| Compound | Symmetry | System | Theory | Remark | Calculated smallest direct gap [eV] | lab value |
|---|---|---|---|---|---|---|
| alpha-cristobalite SiO2 | P41212 | +1.2% uniaxial strain along [100] | r²SCAN | - | 6.298 | unstrained SiO2 (P42/mnm): optical gap = 8.75 eV (single crystal, 290 K, optical absorption threshold) |
| AlIn3P4 | Cm | - | PBEsol | - | 1.074 | AlIn3P4 (alloy, P63mc): band gap = 2.05 eV (nanostructure, 300 K, cathodoluminescence) |
| Cd4SSe2Te | P3m1 | - | HSE06 | - | 0.907 | - |
| ZrSi2O6 | C222 | +3% biaxial strain in the (001) plane | PBE0@PBE | - | 7.658 | - |
| GeSiO4 | P21212 | +2.4% biaxial strain in the (100) plane | GW (G0W0 from PBE) | - | 4.903 | - |
| LuO7Si2Y | C2 | - | PBE | - | 4.729 | - |
| I6PbSn | R3 | -2.4% [11-20] uniaxial strain | PBE0@PBE | - | 2.082 | - |
| F6LiNa2Sc | Fm-3m | - | RPBE | - | 6.566 | - |
| In2PAs | P3m1 | - | LDA | doubtful: the gap is so narrow that the bands may be crossed or inverted | 0.029 | - |
| HfSeTe | - | nanosheet, +1.2% in-plane biaxial strain | r²SCAN | doubtful: the gap is so narrow that the bands may be crossed or inverted | 0.165 | - |
| LiBO2 | P21/c | -1.5% biaxial strain in the (001) plane | HSE06@PBE | - | 7.339 | unstrained LiBO2 (P21/c): optical gap = 7.56 eV (vacuum-UV transmission cutoff) |
| AgCr2K3O8 | P-3m1 | fixed K3NaCr2O8 cell | HSE06 | - | 3.499 | - |
| GeO3Ti | Amm2 | at a pressure of 8 GPa | PBE | - | 2.407 | - |
| Mg3O4Zn | C2/m | - | GW (G0W0 from PBE) | - | 5.912 | - |
| GaN3Y2 | I4/mmm | - | PBE0@PBE | - | 2.601 | - |
| cubic O3W | - | -3% [110] uniaxial strain | PBEsol | - | 1.484 | unstrained O3W (P21/c): smallest direct gap = 3.5 eV (direct optical gap, photoelectrochemical) |
| MgTa2O6 | P42/mnm | +1.6% uniaxial strain along [001] | HSE06@PBE | - | 4.837 | MgTa2O6 (P42/mnm): optical gap = 4.28 eV (at an unstated temperature, from the absorption edge in transmission, on a single crystal) |
| Li2NbO6Ta | C2 | ε_biax = +2% in the (100) plane, all other strains zero | HSE06@PBE | - | 5.912 | - |
| Cs2SnBr3I3 | Fmm2 | +2.25% biaxial strain in the (001) plane | HSE06 | - | 1.429 | unstrained Cs2SnBr3I3 (cubic, Fm-3m): band gap = 1.43 eV |
| TeSe5 | C2 | +1.5% biaxial strain in the (010) plane, other dimensions held | PBEsol | - | 0.240 | - |
| InS | P-6m2 | - | SCAN | - | 1.139 | InS (orthorhombic, Pnnm): smallest direct gap = 2.58 eV (single crystal, 10 K, optical absorption) |
| CdPbSe2 | P3m1 | - | HSE06@PBE | - | 2.199 | - |
| Ba4HfO6 | R-3c | -0.5% (0001) biaxial strain | PBE0@PBE | - | 5.408 | - |
| trigonal Te | P3121 | +1% uniaxial strain along [11-20] | r²SCAN | doubtful: the gap is so narrow that the bands may be crossed or inverted | 0.151 | unstrained Te (P3121): band gap = 0.33 eV (0 K) |